Computed values

- TiNbN2 (P-6m2), on the lattice of TiMoN2: AM05 density of states within about 0.2 eV of the Fermi level 0.570 states/eV per atom, mean Fermi velocity 2.612 10⁵ m/s
- gamma-MoC (P-6m2), +1.5% uniaxial strain along [11-20]: LDA density of states within about 0.2 eV of the Fermi level 0.213 states/eV per atom, mean Fermi velocity 5.700 10⁵ m/s
- TiAl2 (Cmcm): LAK density of states within about 0.2 eV of the Fermi level 0.641 states/eV per atom
- bcc potassium metal, -0.8% (110) biaxial strain: PBE density of states within about 0.2 eV of the Fermi level 0.654 states/eV per atom, mean Fermi velocity 9.042 10⁵ m/s, Drude plasma energy (mean over directions) 4.631 eV, resistivity times mean free path, ρλ (mean over directions) 20.34 10⁻¹⁶ Ω m², energy relative to the unstrained cell 0.253 meV/atom, mean in-plane stress, positive in tension -0.090 GPa; vs experiment: unstrained K (bcc, Im-3m): plasma energy 3.72 eV (optical)
- Ti2AlN (P63/mmc), -2% biaxial strain in the (0001) plane: PBEsol density of states within about 0.2 eV of the Fermi level 0.447 states/eV per atom, energy relative to the unstrained cell 11.89 meV/atom, mean in-plane stress, positive in tension -7.611 GPa
- MoTaCN (P3m1): revPBE density of states within about 0.2 eV of the Fermi level 0.413 states/eV per atom, mean Fermi velocity 3.128 10⁵ m/s
- YRh3Ga (Pm-3m): MS2 density of states within about 0.2 eV of the Fermi level 0.926 states/eV per atom
- hcp Y (P63/mmc): PW91 density of states within about 0.2 eV of the Fermi level 1.993 states/eV per atom, mean Fermi velocity 2.598 10⁵ m/s
- IrSn2 (Fm-3m): PBE density of states within about 0.2 eV of the Fermi level 0.460 states/eV per atom
- Heusler TiCu2Al, at a pressure of 8 GPa: r2SCAN density of states within about 0.2 eV of the Fermi level 0.388 states/eV per atom, mean Fermi velocity 5.371 10⁵ m/s
- AlB2-type titanium diboride (P6/mmm), at a pressure of 7.5 GPa: LDA density of states within about 0.2 eV of the Fermi level 0.119 states/eV per atom
- CaCu5-type LaCu5 (P6/mmm): LDA density of states within about 0.2 eV of the Fermi level 0.658 states/eV per atom
- diamond cubic elemental tin: LDA+SOC density of states within about 0.2 eV of the Fermi level 0.084 states/eV per atom
- CaP6 (Pm-3m): r2SCAN density of states within about 0.2 eV of the Fermi level 0.418 states/eV per atom
- ZrNi2Ga (Fm-3m), on the lattice of TiNi2Ga: LDA density of states within about 0.2 eV of the Fermi level 0.721 states/eV per atom, mean Fermi velocity 3.493 10⁵ m/s, shear modulus (Hill average) 58.41 GPa, Young's modulus (Hill average) 164.4 GPa, elastic constant C11 358.6 GPa, elastic constant C12 265.8 GPa
- MoC2 (P6/mmm), on the lattice of MoB2: PBEsol density of states within about 0.2 eV of the Fermi level 0.678 states/eV per atom, mean Fermi velocity 6.064 10⁵ m/s, Drude plasma energy (mean over directions) 10.33 eV, Drude plasma energy (in the basal plane) 10.64 eV, Drude plasma energy (along c) 9.663 eV, resistivity times mean free path, ρλ (mean over directions) 3.477 10⁻¹⁶ Ω m²
- Hf2Ge (I4/mcm), -0.75% (001) biaxial strain: PBE+SOC density of states within about 0.2 eV of the Fermi level 0.400 states/eV per atom
- SbBN2 (P-4m2), lattice fixed to that of AlBN2: WC density of states within about 0.2 eV of the Fermi level 0.366 states/eV per atom, mean Fermi velocity 4.031 10⁵ m/s
- MgCu2 (P6/mmm), lattice fixed to that of LaCu2: PBEsol density of states within about 0.2 eV of the Fermi level 0.363 states/eV per atom, mean Fermi velocity 9.320 10⁵ m/s, shear modulus (Hill average) 8.28 GPa, Young's modulus (Hill average) 20.65 GPa, elastic constant C11 51.86 GPa, elastic constant C12 31.59 GPa; vs experiment: unstrained MgCu2 (Fd-3m): shear modulus 36 GPa (Voigt average from measured stiffnesses)
- TaNbN (P3m1): rVV10 density of states within about 0.2 eV of the Fermi level 0.450 states/eV per atom, mean Fermi velocity 5.773 10⁵ m/s
- MoVC2 (P-3m1): PBE+SOC density of states within about 0.2 eV of the Fermi level 0.731 states/eV per atom, mean Fermi velocity 3.090 10⁵ m/s
- TaWMo (P3m1): PBEsol density of states within about 0.2 eV of the Fermi level 0.460 states/eV per atom, mean Fermi velocity 7.532 10⁵ m/s, Drude plasma energy (mean over directions) 7.288 eV, Drude plasma energy (in the basal plane) 7.147 eV, Drude plasma energy (along c) 7.562 eV, resistivity times mean free path, ρλ (mean over directions) 8.368 10⁻¹⁶ Ω m²
- NiCuAl (I4mm): PBEsol density of states within about 0.2 eV of the Fermi level 0.449 states/eV per atom, mean Fermi velocity 6.493 10⁵ m/s, elastic constant C11 173.2 GPa, elastic constant C12 174.5 GPa, elastic constant C13 148.4 GPa, elastic constant C33 209.1 GPa
- GaIn2 (Fm-3m), on the lattice of PtIn2: PBEsol density of states within about 0.2 eV of the Fermi level 0.439 states/eV per atom, Drude plasma energy (mean over directions) 9.500 eV, resistivity times mean free path, ρλ (mean over directions) 7.544 10⁻¹⁶ Ω m²
- Li3In2 (R-3m): PBE density of states within about 0.2 eV of the Fermi level 0.217 states/eV per atom
- rock-salt hafnium mononitride, at a pressure of 20 GPa: r2SCAN density of states within about 0.2 eV of the Fermi level 0.277 states/eV per atom, mean Fermi velocity 11.81 10⁵ m/s, Drude plasma energy (mean over directions) 9.794 eV, resistivity times mean free path, ρλ (mean over directions) 6.311 10⁻¹⁶ Ω m²; vs experiment: HfN (Fm-3m): plasma energy 8.09 eV (film, 295 K, Drude-Lorentz fit to published optical spectra)
- Mo2CAl (P-6m2): LDA density of states within about 0.2 eV of the Fermi level 0.577 states/eV per atom, mean Fermi velocity 3.640 10⁵ m/s
- rock-salt cadmium(II) oxide, -1.5% (111) biaxial strain: PBE+D3(BJ) (remark: doubtful) density of states within about 0.2 eV of the Fermi level 0.043 states/eV per atom
- hcp zinc metal (P63/mmc): WC density of states within about 0.2 eV of the Fermi level 0.181 states/eV per atom, mean Fermi velocity 14.61 10⁵ m/s, Drude plasma energy (mean over directions) 9.231 eV, Drude plasma energy (in the basal plane) 8.558 eV, Drude plasma energy (along c) 10.45 eV, resistivity times mean free path, ρλ (mean over directions) 9.190 10⁻¹⁶ Ω m²; vs experiment: plasma energy 10 eV, plasma energy 10.01 eV
- Mo3Ag (Pm-3m): PBE+SOC density of states within about 0.2 eV of the Fermi level 0.642 states/eV per atom, mean Fermi velocity 6.045 10⁵ m/s
- A15 Mo3Al: PBE density of states within about 0.2 eV of the Fermi level 0.428 states/eV per atom
- cadmium(II) selenide (Fm-3m): PBE+D3 (remark: doubtful) density of states within about 0.2 eV of the Fermi level 0.179 states/eV per atom